{"compound": "laffittite (AgHgAsS₃)", "method": "hybrid DFT (HSE06)", "computed band gap E_g [eV]": 2.13, "measured": "band gap 1.9 eV (powder)"}
{"compound": "Ca₂BiCrO₆", "space_group": "P2₁/c", "method": "hybrid DFT (HSE06)", "computed band gap E_g [eV]": 2.32}
{"compound": "Ag16ScGa7B8S32", "space_group": "I-4", "method": "r²SCANh", "computed band gap E_g [eV]": 2.81}
{"compound": "As2TeSe2", "space_group": "P21/c", "method": "DD-RSH-CAM with spin-orbit coupling", "computed band gap E_g [eV]": 1.98, "measured": "As2TeSe2 (amorphous): optical gap 1.0 eV (298 K, photon energy where absorption coefficient is about 8 cm-1, optical transmission)"}
{"compound": "Tm₂TeS₂", "space_group": "Immm", "system": "start: r²SCAN", "method": "GW (G₀W₀@r²SCAN)", "remark": "4f levels left out", "computed band gap E_g [eV]": 3.07}
{"compound": "FeNi8", "space_group": "I4/mmm", "method": "DFT (r2SCAN)", "computed band gap E_g [eV]": 0.00}
{"compound": "ThIrP", "space_group": "I4₁md", "method": "DFT (r2SCAN)", "computed band gap E_g [eV]": 0.00}
{"compound": "tarapacaite (potassium chromate)", "system": "spin-restricted", "method": "DFT (r2SCAN)", "computed band gap E_g [eV]": 3.34}